Calculated properties

Ni3AgSb2Bi [Cm] by WC => density of states within about 0.2 eV of the Fermi level 0.442 states/eV per atom
La2LuNiAl3Ge2 [Amm2], +3% uniaxial strain along [010] by MS-PBEl => density of states within about 0.2 eV of the Fermi level 0.490 states/eV per atom
Cd4MnS4Se [I-4], spins alternating (001) planes by r²SCAN => computed band gap 1.52 eV
BaSrRhH5 [Imm2] by SevenNet-l3i5 (machine-learned potential) => bulk modulus 40 GPa
Ag2HgSnS3Se [Pm] by SevenNet-0 (machine-learned potential) => highest zone-centre vibration of the computed cell 303.8 cm⁻¹, energy relative to the Cm order 54.33 meV/atom
Ir8Co [I4/mmm] by PBEsol => volume 13.7 Å³/atom
Pt7Pd [Fm-3m], +1.5% biaxial strain in the (001) plane by PET-MAD-S 1.6 (machine-learned potential) => volume 15.4 Å³/atom
Y6ScGaN8 [P2/m], -1.5% biaxial strain in the (001) plane by r²SCAN => longest distance from Sc to its first shell of neighbours 2.338 Å, strain normal to the (001) plane 0.739 %
Sr2NiTeO6 [Immm], spins parallel by PBEsol+U => volume 12.2 Å³/atom; vs experiment: Sr2NiTeO6 (C2/m): volume 12.34 Å³/atom (diffraction)
Na3NO3Se [R3c] by vdW-DF-cx (remark: doubtful) => hole mass (harmonic mean over directions) 6.419 m_e
Cu2Co3PtAl2 [Pmmm], on the lattice of Ir2Co3PtAl2 by r²SCAN => mean distance to the nearest neighbour 2.583 Å, mean distance from the Cu site to its 12 nearest neighbours 2.652 Å
LaY3Ge2Mo2O16 [C2], -1.5% biaxial strain in the (010) plane by HSE06 => computed band gap 3.71 eV
SnBi4S7 [Cm], -4.5% uniaxial strain along [100] by SevenNet-0 (machine-learned potential) => energy relative to the unstrained cell 4.198 meV/atom, uniaxial stress, positive in tension -1.078 GPa
AuGaS2 [P42/m] by PBEsol => volume 27.8 Å³/atom
Ca3Cu2O5 [Immm], -0.5% biaxial strain in the (010) plane by PBEsol => volume 11.9 Å³/atom
Mg2Al3GaO8 [R-3m] by PBEsol => volume 9.7 Å³/atom
Cd3Hg2ZnTe6 [Cm] by r²SCAN => mean electron effective mass 0.05 m_e
Ti3Mo2C2N3 [R3m], at 5 GPa by r2SCAN+SOC => volume 9.7 Å³/atom
Fe2P2O7 (iron(II) pyrophosphate) [C2/m], +1% uniaxial strain along [010], other dimensions held by GW (G0W0 from r2SCAN) (remark: doubtful: this method may have relaxed the cell to another structure than the given one) => computed band gap 2.65 eV
CaSiN2 (calcium silicon nitride) [I-42d] by SCAN+rVV10 => hole mass (harmonic mean over directions) 1.303 m_e
Cr3B4 [Immm] by HSE06 => formation energy -0.03 eV/atom; vs experiment: formation enthalpy -281.2 kJ/mol (orthorhombic, 298 K)
GdY3Cu2O8 [Amm2], +2% uniaxial strain along [010], other dimensions held by PBEsol => mean distance to the nearest neighbour 2.110 Å, shortest distance from O to its first shell of neighbours 1.933 Å, longest distance from O to its first shell of neighbours 2.264 Å
ScSb2O4Cl [P4/mmm] by LAK => volume 15.2 Å³/atom
As3SeS2Cl3 [R3] by r2SCAN+D3(BJ) => computed band gap 1.51 eV
Ba3Au2P4 [C2/m] by PET-OMat-S (machine-learned potential) => formation energy -0.82 eV/atom
Ru4CoAl5 [P4/mmm] by r²SCAN => density 7.691 g/cm³, mean distance to the nearest neighbour 2.553 Å, lattice constant a 2.959 Å, lattice constant c 14.75 Å, mean distance from the Ru site to its first shell of neighbours 2.675 Å
CaGa2 [P6/mmm] by GW (G0W0 from PBEsol) => computed band gap 0.00 eV
Ba2Au6Tl5Pb [Pm] by HISS => density of states within about 0.4 eV of the Fermi level 0.305 states/eV per atom
Fe3Ge [Fm-3m] by r²SCAN => net magnetic moment 1.79 μB/atom; vs experiment: saturation moment per atom 1.323 μB (saturation magnetisation)
CoFe7 [Fm-3m] by HISS => density of states within about 0.2 eV of the Fermi level 0.510 states/eV per atom, spin polarisation near the Fermi level -55.18 %, largest spin moment on one atom 3.219 μB
UIr3B2 [P6/mmm], +1.5% uniaxial strain along [0001] by PBEsol (remark: without LO-TO splitting) => highest zone-center phonon frequency 655 cm-1
La8As2Te4SeS [C2/m] by PET-OMat-S (machine-learned potential) => lowest optical phonon at the zone centre (negative if imaginary) 58.92 cm⁻¹